PET-OMat-S (machine-learned potential) gives Pt9Re [P-6m2] an elastic constant C44 of 34.11 GPa. DFT-LDA gives ZrVSe4 [Pc] (-3.6% biaxial strain in the (001) plane, other dimensions held) a magnetization M of 0.2 Bohr magnetons per atom. DFT (PBE) gives B20 nickel monosilicide a mean atomic volume of 12 Å³ per atom. In experiments on NiSi (Pnma), the volume is 12.09 Å³/atom (diffraction). r2SCAN+D4 gives CuHFCl [R3m] (+2% (0001) biaxial strain) (remark: doubtful) a harmonic average of the effective mass of holes over crystal directions of 0.966 m0. rigid-ion Morse (force field) gives ordered Ge0.25Si0.75O2 [C2/m] ([001] axis strained uniaxially by +1%) a mean atomic volume of 9 Å³ per atom. PET-OMAD-S+D3(BJ) (machine-learned potential) predicts that ordered Cs0.5Na0.5F [R-3m] (+0.5% (0001) biaxial strain) has a ΔE vs. the undeformed cell of 0.186 meV per atom and a mean in-plane stress σ∥ (positive = tensile) of 0.322 GPa. r2SCAN meta-GGA gives HfW5N6 [P-31m] an E_form of -0.5 eV per atom. WC predicts that LiScSe2 [Imma] has a harmonic average of the effective mass of holes over crystal directions of 0.368 m0.